Computed values

Measurements on SrMnO3 (cubic perovskite, Pm-3m) find an ordered moment of 2.6 μB (for Mn). At the r2SCAN+U level, SrMnO3 (strontium manganite) in #194 shows a max. atomic moment of 2.52 μB, a saturation magnetisation μ_0M_s of 0.00 T and an energy gain of the FM state over the most stable alternative spin configuration of -115 meV per magnetic atom.
At the r2SCAN+U level, CoF3He in #140 shows a max. atomic moment of 3.09 μB, a saturation magnetisation μ_0M_s of 0.00 T and an energy gain of the FM state over the most stable alternative spin configuration of -207 meV per magnetic atom.
At the r2SCAN+U level, F5OSbV in #107 shows a max. atomic moment of 0.72 μB, a saturation magnetisation μ_0M_s of 0.07 T and an energy gain of the FM state over the most stable alternative spin configuration of 0.0 meV per magnetic atom.
According to r2SCAN+U, Ca2VO4 in P-1 has a max. atomic moment of 0.76 μB, a saturation magnetisation μ_0M_s of 0.00 T and an energy gain of the FM state over the most stable alternative spin configuration of -10 meV per magnetic atom.
According to r2SCAN+rVV10, CsCrP in P21/m has a max. atomic moment of 2.72 μB, a saturation magnetisation μ_0M_s of 0.10 T and an absolute value of the spin polarization at EF of 28 %.
According to r2SCAN+U, V3O7 (trivanadium heptoxide) in #2 (remark: the magnetic order is undecided) has a max. atomic moment of 0.72 μB, a saturation magnetisation μ_0M_s of 0.10 T and an energy gain of the FM state over the most stable alternative spin configuration of 0.0 meV per magnetic atom.
According to DFT (r2SCAN), PaTc2U in #225 has a max. atomic moment of 1.81 μB and an absolute value of the spin polarization at EF of 42 %.
According to DFT (r2SCAN), C2S2U5 in #166 (remark: the magnetic order is undecided) has a max. atomic moment of 2.14 μB, a saturation magnetisation μ_0M_s of 0.00 T, an absolute value of the spin polarization at EF of 0.0 % and an energy gain of the FM state over the most stable alternative spin configuration of -4 meV per magnetic atom.
According to r2SCAN+rVV10, Eu2F2S in #164 has a max. atomic moment of 6.70 μB, a saturation magnetisation μ_0M_s of 1.66 T and an energy gain of the FM state over the most stable alternative spin configuration of 0.0 meV per magnetic atom.
According to DFT (r2SCAN), FeMoN2 in P63/mmc has a max. atomic moment of 3.35 μB, a saturation magnetisation μ_0M_s of 0.00 T, an absolute value of the spin polarization at EF of 0.0 % and an energy gain of the FM state over the most stable alternative spin configuration of -28 meV per magnetic atom.
At the hybrid DFT (HSE06) level, BeCr2S4 in #62 shows a max. atomic moment of 2.85 μB and a saturation magnetisation μ_0M_s of 0.61 T.
According to r2SCAN+U, Mn2RhO6 in C2/m has a max. atomic moment of 2.66 μB, a saturation magnetisation μ_0M_s of 0.64 T, an absolute value of the spin polarization at EF of 95 % and an energy gain of the FM state over the most stable alternative spin configuration of 20 meV per magnetic atom.
According to DFT (r2SCAN), Bi3Mn3Ni in #160 has a max. atomic moment of 4.15 μB, a saturation magnetisation μ_0M_s of 0.92 T, an absolute value of the spin polarization at EF of 63 % and an energy gain of the FM state over the most stable alternative spin configuration of 60 meV per magnetic atom.
According to DFT (r2SCAN), KCuF4 in P21/m has a max. atomic moment of 1.10 μB and a saturation magnetisation μ_0M_s of 0.00 T.
According to r2SCAN+U, Cs12Fe2Mo3O18 in #8 has a max. atomic moment of 3.61 μB, a saturation magnetisation μ_0M_s of 0.00 T and an energy gain of the FM state over the most stable alternative spin configuration of -80 meV per magnetic atom.
At the DFT (r2SCAN) level, B2N3U3 in #65 (remark: the magnetic order is undecided) shows a max. atomic moment of 1.71 μB, a saturation magnetisation μ_0M_s of 0.00 T, an absolute value of the spin polarization at EF of 0.0 % and an energy gain of the FM state over the most stable alternative spin configuration of -2 meV per magnetic atom.
According to r2SCAN+U, Co(HF2)3 in C2/m has a max. atomic moment of 3.18 μB, a saturation magnetisation μ_0M_s of 0.00 T and an energy gain of the FM state over the most stable alternative spin configuration of -7 meV per magnetic atom.
According to r2SCAN+rVV10, BiFe2KO5 in #60 has a max. atomic moment of 3.49 μB, a saturation magnetisation μ_0M_s of 0.00 T and an energy gain of the FM state over the most stable alternative spin configuration of -399 meV per magnetic atom.
At the r2SCAN+U level, FeO6RuSr2 in #225 shows a max. atomic moment of 3.95 μB, a saturation magnetisation μ_0M_s of 0.00 T and an energy gain of the FM state over the most stable alternative spin configuration of -50.5 meV per magnetic atom.
At the r2SCAN+U level, Cr2FO3 in #9 shows a max. atomic moment of 2.14 μB, a saturation magnetisation μ_0M_s of 0.98 T, an absolute value of the spin polarization at EF of 100 % and an energy gain of the FM state over the most stable alternative spin configuration of 58 meV per magnetic atom.
According to r2SCANh, AuC2FeO6 in #2 has a max. atomic moment of 4.02 μB, a saturation magnetisation μ_0M_s of 0.00 T and an energy gain of the FM state over the most stable alternative spin configuration of -19 meV per magnetic atom.
At the r2SCAN+U level, F9Mo2Rb3 in #160 shows a max. atomic moment of 1.59 μB, a saturation magnetisation μ_0M_s of 0.00 T and an energy gain of the FM state over the most stable alternative spin configuration of -87 meV per magnetic atom.
According to DFT (r2SCAN), MoN3Ti2 in #189 has a max. atomic moment of 0.12 μB, a saturation magnetisation μ_0M_s of 0.10 T, an absolute value of the spin polarization at EF of 40 % and an energy gain of the FM state over the most stable alternative spin configuration of 2 meV per magnetic atom.
According to r2SCAN+U, Ba4Ni3O9 in Imm2 (remark: the magnetic order is undecided) has a max. atomic moment of 1.65 μB, a saturation magnetisation μ_0M_s of 0.10 T and an energy gain of the FM state over the most stable alternative spin configuration of 0.0 meV per magnetic atom.
As measured, CrNiP (Pnma) has a saturation moment per atom of 0.272 μB (polycrystal, 4.2 K, SQUID magnetometry). According to DFT (PBE), CrNiP in Pnma has a max. atomic moment of 1.88 μB, a saturation magnetisation μ_0M_s of 0.00 T, an absolute value of the spin polarization at EF of 0.0 % and an energy gain of the FM state over the most stable alternative spin configuration of -12 meV per magnetic atom.
At the DFT (r2SCAN) level, CMn2 in #162 shows a max. atomic moment of 2.54 μB, a saturation magnetisation μ_0M_s of 1.97 T, an absolute value of the spin polarization at EF of 39 % and an energy gain of the FM state over the most stable alternative spin configuration of 45 meV per magnetic atom.
At the r2SCAN+rVV10 level, Cl6FeMnRh in #18 shows a max. atomic moment of 4.33 μB, a saturation magnetisation μ_0M_s of 0.00 T and an energy gain of the FM state over the most stable alternative spin configuration of -9 meV per magnetic atom.
According to DFT (PBE), Cs2RbGdI6 in P31c has a max. atomic moment of 6.92 μB, a saturation magnetisation μ_0M_s of 0.13 T and an energy gain of the FM state over the most stable alternative spin configuration of 0.0 meV per magnetic atom.
At the r2SCAN+U level, Ba5Mn2O9 in #44 shows a max. atomic moment of 2.56 μB, a saturation magnetisation μ_0M_s of 0.00 T and an energy gain of the FM state over the most stable alternative spin configuration of -3 meV per magnetic atom.
According to r2SCAN+rVV10, Sc2Te4V in #8 has a max. atomic moment of 2.46 μB, a saturation magnetisation μ_0M_s of 0.00 T and an energy gain of the FM state over the most stable alternative spin configuration of -25 meV per magnetic atom.
According to DFT (PBE), K2CrS2 in Immm has a max. atomic moment of 3.23 μB, a saturation magnetisation μ_0M_s of 0.00 T and an energy gain of the FM state over the most stable alternative spin configuration of -11 meV per magnetic atom.
At the r2SCAN+U+rVV10 level, WOBr3 (tungsten oxytribromide) in #136 shows a max. atomic moment of 0.42 μB, a saturation magnetisation μ_0M_s of 0.00 T and an energy gain of the FM state over the most stable alternative spin configuration of -2 meV per magnetic atom.